crystal	symmetry	system	experiment	theory	remark	result
BeHgSe4Zn2	R3m	ε_[0001] = +2%, uniaxial	-	PBEsol	-	strain energy per atom 2.718 meV per atom; applied uniaxial stress (σ > 0 for tension) 2.038 GPa
AlLa4SbSe2	P2/m	-	-	HSE06	-	D(E) averaged from about 0.2 eV below to about 0.2 eV above EF 0.260 states/eV per atom
BiCdKNaSbZn	P3m1	-	-	mTASK	-	D(E) averaged from about 0.2 eV below to about 0.2 eV above EF 0.038 states/eV per atom
Sc2Pb	P4/nmm	on the lattice of Sc2Sb	-	OFR2	-	D(E) averaged from about 0.2 eV below to about 0.2 eV above EF 0.625 states/eV per atom
CdHgSTe	R3m	(0001) plane strained biaxially by -1%	-	SG4	-	strain energy per atom 1.559 meV per atom; half-trace of the in-plane stress tensor (compression negative) -0.777 GPa
GeO6TaY	P4_2nm	-	-	HSE06	-	calculated E_gap 4.31 eV
Hg2Mg3S5	I-4m2	-	-	r2SCAN	-	cell volume per atom 23.9 A^3/atom
Al6As3GaSb4	R3m	(0001) plane strained biaxially by -1.5%	-	HSE06	-	calculated direct band gap 1.100 eV; strain energy per atom 5.418 meV per atom; half-trace of the in-plane stress tensor (compression negative) -2.449 GPa
CsCl-type AlRh	-	+1.5% biaxial strain in (001), no Poisson relaxation	-	MACE-MPA-0 (machine-learned potential)	-	strain energy per atom 8.266 meV per atom; half-trace of the in-plane stress tensor (compression negative) 6.242 GPa
Al4LaY	F-43m	-	-	HSE06	-	calculated E_gap 0.00 eV
C7H4BrNS	P21	-	-	MS1	doubtful	hole effective mass (harmonic mean over directions) 5.121 m_e
CdMgRh8Si2Zn4	I4/mmm	-	-	r2SCAN	-	density 9.773 g/cm3; average nearest-neighbour interatomic distance 2.563 Å; cell length a 5.952 Å; c-axis length 12.26 Å; average Si-site bond length (8 nearest neighbors) 2.533 Å
C10H10O4Se2	P-1	-	-	PBEsol	doubtful: it includes the strain energy of another functional's geometry	formation energy per atom -0.32 eV per atom
COS	R3m	-	-	HSE06+D3(BJ)	-	single-crystal elastic constant C33 26.70 GPa; single-crystal elastic constant C44 1.93 GPa; Poisson's ratio (Hill) 0.266
Cl6In2MnPb	R-3	-	-	r2SCAN	-	cell volume per atom 29.1 A^3/atom
CaLa3Se4	Cmmm	-	-	SevenNet-0 (machine-learned potential)	-	lowest zone-center optical phonon frequency (negative if imaginary) 44.67 1/cm
La2NaS4Tl	P2/m	-	-	rMGGAC	-	calculated direct band gap 2.381 eV
O6Sb2Se	Ccce	-	-	r2SCAN	-	electron effective mass 0.59 m_e
Co3CuPt4	P4/mmm	-	-	MACE-MPA-0 (machine-learned potential)	-	cell volume per atom 13.6 A^3/atom
Fe2O9RuSr3	P4/mmm	-	-	HSE06	-	highest spin moment of any atom 3.890 Bohr magnetons
Sb4Se7Sn	P-3m1	-	-	rev-vdW-DF2	-	lowest zone-center optical phonon frequency (negative if imaginary) 20.46 1/cm
HfSe6Te2Zr3	P3m1	-	-	r2SCAN+D3(BJ)	-	formation energy per atom -1.43 eV per atom
Rh2RuSn3U3	P-6	+1.5% biaxial strain in (0001), no Poisson relaxation	-	PBEsol	-	D(E) averaged from about 0.2 eV below to about 0.2 eV above EF 1.939 states/eV per atom; spin polarisation near the Fermi level 86.41 %; highest spin moment of any atom 1.873 Bohr magnetons; strain energy per atom 8.352 meV per atom; half-trace of the in-plane stress tensor (compression negative) 4.332 GPa
SrAg2	P6/mmm	-	SrAg2 (Imma): volume = 25.57 Å³/atom (diffraction)	PET-OMat-S (machine-learned potential)	-	cell volume per atom 27.4 A^3/atom
HgPb3Te4	P4/mmm	under 6 GPa pressure	-	HSE06	doubtful: the average over energy may be far from the value at the Fermi level itself, and can even change the other way	D(E) averaged from about 0.2 eV below to about 0.2 eV above EF 0.197 states/eV per atom
Mo2S2Se4Ta	P3m1	-	-	r2SCAN+D3(BJ)	-	D(E) averaged from about 0.2 eV below to about 0.2 eV above EF 0.286 states/eV per atom
Ca3MgO16Te4	C2	-	-	r2SCAN	-	hole effective mass (harmonic mean over directions) 2.790 m_e
CSn	Imm2	-	-	r2SCAN+rVV10	doubtful: it relaxed to a cell whose proportions differ from the given one's by over 8%	cell volume per atom 15.8 A^3/atom
F6GaTl	R-3	-	-	r2SCAN	-	cell volume per atom 13.3 A^3/atom
CaGa2Te4	P-42m	-	-	PET-MAD-S 1.6 (machine-learned potential)	-	formation energy per atom -0.72 eV per atom
AlAs2Ga2N	P3m1	-	-	PET-OMat-S (machine-learned potential)	-	cell volume per atom 19.5 A^3/atom
Ag2BaCuIn	I4mm	ε_[001] = -3%, uniaxial	-	PBEsol	-	D(E) averaged from about 0.2 eV below to about 0.2 eV above EF 0.406 states/eV per atom; strain energy per atom 2.452 meV per atom; applied uniaxial stress (σ > 0 for tension) -1.267 GPa